{"formula": "AgGeSbO5", "sg": "Pna21, No. 33", "xc": "r2SCAN+rVV10", "net magnetic moment μ [Bohr magnetons per atom]": 0.00}
{"formula": "Mo2CuIn8", "sg": "P4/mmm", "xc": "r²SCAN", "incompressibility [GPa]": 84}
{"formula": "MnBe3", "sg": "P63/mmc", "case": "(11-20) surface", "xc": "r²SCAN", "surface energy [J/m2]": 2.35}
{"formula": "BaB2C2", "sg": "I4/mcm, No. 140", "xc": "r²SCAN", "r2SCAN high-frequency relative permittivity": 13.05}
{"formula": "KNa2Pb3Mg3In3Se12", "sg": "P2/m", "xc": "r²SCAN", "net magnetic moment μ [Bohr magnetons per atom]": 0.00}
{"formula": "La3Y9Sc7Al12SbO48", "sg": "R3, No. 146", "xc": "r²SCAN", "incompressibility [GPa]": 164}
{"formula": "PdTc2O8", "sg": "P-4, No. 81", "xc": "the Bethe-Salpeter equation (on r2SCAN's bands)", "Eb^BSE (lowest singlet exciton) [eV]": 1.122, "energy offset ΔE of the lowest optically bright exciton from the lowest singlet state [meV]": 115, "energy of the first non-dark singlet exciton relative to the lowest singlet [meV]": 115, "total oscillator strength of the lowest bright exciton [per nm³]": 0.30, "polarization-maximized oscillator strength of the lowest bright excitonic transition [per nm³]": 0.5, "singlet–triplet exchange splitting of the lowest exciton [meV]": 305.7}
{"formula": "Re3N", "sg": "P-6m2, No. 187", "xc": "r²SCAN", "net magnetic moment μ [Bohr magnetons per atom]": 0.00}
{"formula": "CaGa2O4", "sg": "Pna21", "xc": "r²SCAN", "density ρ [g/cc]": 4.43, "energy above the lowest-energy combination of other phases [meV atom⁻¹]": -2, "cohesive energy per atom [eV/atom]": 5.16}
{"formula": "KTiO2", "sg": "R-3m, No. 166", "xc": "r²SCAN", "cell volume per atom [Å³ per atom]": 12.6}
{"formula": "Sc15W8Ru24N12", "sg": "P-3, No. 147", "xc": "r²SCAN", "enthalpy of formation [eV/atom]": -0.91}
{"formula": "Ti4ReN2", "sg": "I4/mmm", "xc": "r²SCAN", "cell volume per atom [Å³ per atom]": 12.3}
{"formula": "beta-NaFeO2-type ZnGeN2", "experiment": "band gap = 3.2 eV (powder, diffuse reflectance at room temperature), band gap = 3.2 eV", "xc": "HSE06", "calculated minimum direct band gap [eV]": 3.21, "calculated fundamental gap including spin–orbit effects [eV]": 3.21}
{"formula": "TlMn3AuTe4", "sg": "Ima2", "xc": "r2SCAN+rVV10", "density ρ [g/cc]": 6.51, "energy above the lowest-energy combination of other phases [meV atom⁻¹]": 34, "cohesive energy per atom [eV/atom]": 3.37}
{"formula": "HOF", "sg": "P212121", "case": "(011) surface", "xc": "r2SCAN+rVV10", "surface energy [J/m2]": 0.15}
{"formula": "BaCu6O4", "sg": "Pnc2, No. 30", "case": "temperature: 300", "xc": "Boltzmann equation in PET-MAD, on a structure that the potential relaxed and DFT didn't", "off-diagonal share of the lattice thermal conductivity at room temperature in an MLIP-based BTE calculation [%]": 49.09, "Γ_4ph/Γ_total of heat-carrying modes (300 K, BTE, ML potential) [%]": 18.5, "phonon mean free path at 50% cumulative lattice thermal conductivity at room temperature (BTE, machine-learning potential) [nm]": 6.8, "a-axis lattice thermal conductivity at room temperature (BTE, machine-learned potential) [W/m·K]": 0.69, "lattice thermal conductivity κb at room temperature from BTE calculations with an ML potential [W/m·K]": 0.66, "lattice thermal conductivity κL in the c direction at room temperature from the phonon BTE with a machine learning interatomic potential [W/m·K]": 0.70}
{"formula": "CH2O2F2·HF", "sg": "P21", "xc": "r2SCAN+rVV10", "enthalpy of formation [eV/atom]": -1.49}
{"formula": "ZnBeO2", "sg": "Pna21", "xc": "HSE06", "calculated energy gap [eV]": 4.70}
{"formula": "MgPtH", "sg": "P-6m2, No. 187", "xc": "r2SCAN, intrinsic part, bands filled at 300 K", "r²SCAN intrinsic SHC for a spin current polarized along its flow direction [ħ/e S/cm]": 245, "spin-Hall conductivity (SHC) at the r²SCAN level [ħ/e S/cm]": 403}
{"formula": "Cs2BaPbCl6", "sg": "P21/c, No. 14", "xc": "DD-r2SCANH with spin-orbit coupling", "DD-r2SCANH minimum direct gap minus fundamental gap [eV]": 0.04}
{"formula": "Ti2Co2SnSe", "sg": "P-4m2", "xc": "r²SCAN", "net magnetic moment μ [Bohr magnetons per atom]": 0.00}
{"formula": "Pb3Ta4O13", "sg": "R3m, No. 160", "case": "temperature: 300", "xc": "r²SCAN", "phonon thermal conductivity along the c axis at room temperature from r2SCAN Boltzmann transport calculations [W/m·K]": 1.70}
{"formula": "CdAs2", "sg": "I4122", "case": "temperature: 300", "xc": "Boltzmann equation in r2SCAN+rVV10", "average lattice thermal conductivity at room temperature from the Boltzmann transport equation with r2SCAN [W/m·K]": 3.53, "smallest eigenvalue of the κL tensor at room temperature (r2SCAN-BTE) [W/m·K]": 2.67, "κph anisotropy ratio (max/min, 300 K, r2SCAN-BTE)": 1.98, "mean relative phonon linewidth at room temperature (BTE, r2SCAN) [%]": 1.84, "off-diagonal share of the lattice thermal conductivity at room temperature from r2SCAN Boltzmann transport [%]": 2.58}
{"formula": "Ba3C", "sg": "P63/mcm, No. 193", "case": "(10-10) slab", "xc": "r2SCAN+D3", "surface energy [J/m2]": 0.23}
{"formula": "Be2GeO4", "sg": "Pc", "case": "temperature: 300", "xc": "Boltzmann equation in r2SCAN", "average lattice thermal conductivity at room temperature from the Boltzmann transport equation with r2SCAN [W/m·K]": 51.43, "smallest eigenvalue of the κL tensor at room temperature (r2SCAN-BTE) [W/m·K]": 43.32, "κph anisotropy ratio (max/min, 300 K, r2SCAN-BTE)": 1.36, "mean relative phonon linewidth at room temperature (BTE, r2SCAN) [%]": 0.40, "off-diagonal share of the lattice thermal conductivity at room temperature from r2SCAN Boltzmann transport [%]": 0.00}
{"formula": "BaBiO3", "sg": "Pm-3m, No. 221", "xc": "r²SCAN", "enthalpy of formation [eV/atom]": -1.97}
{"formula": "chalcopyrite Ga0.5Al0.5As", "sg": "I-42d, No. 122", "case": "temperature: 300", "experiment": "Ga0.5Al0.5As (alloy, F-43m): thermal conductivity = 11 W/(m K) (alloy)", "xc": "r²SCAN", "largest principal value of the r2SCAN BTE lattice thermal conductivity tensor at room temperature [W/m·K]": 40.41, "isotopically pure average lattice thermal conductivity at room temperature (r2SCAN, BTE) [W/m·K]": 40.93, "four-phonon (4ph) share of scattering among the phonons responsible for heat transport at room temperature from the Peierls–Boltzmann equation in r2SCAN [%]": 9.0, "mean free path above which phonons carry half of the heat at room temperature (Boltzmann transport, r²SCAN) [nm]": 404.0, "a-axis lattice thermal conductivity at room temperature (r2SCAN, phonon BTE) [W/m·K]": 40.41, "BTE-calculated b-direction phonon thermal conductivity κph at room temperature in r2SCAN [W/m·K]": 40.41}
{"formula": "Li2PtC6", "sg": "R-3m, No. 166", "xc": "HSE06", "cell volume per atom [Å³ per atom]": 15.7}
{"formula": "Li3MgSbO5", "sg": "P-1, No. 2", "xc": "r²SCAN", "cell volume per atom [Å³ per atom]": 9.4}
{"formula": "Sr4Sb2Te", "sg": "I-42d", "xc": "r2SCAN+rVV10", "cell volume per atom [Å³ per atom]": 35.1}
{"formula": "ZnGaGeN3", "sg": "P21", "xc": "r²SCAN", "cell volume per atom [Å³ per atom]": 11.3}
{"formula": "Ba2SnTaO6", "sg": "Fm-3m, No. 225", "xc": "r²SCAN", "density ρ [g/cc]": 7.44, "energy above the lowest-energy combination of other phases [meV atom⁻¹]": 137, "cohesive energy per atom [eV/atom]": 6.01}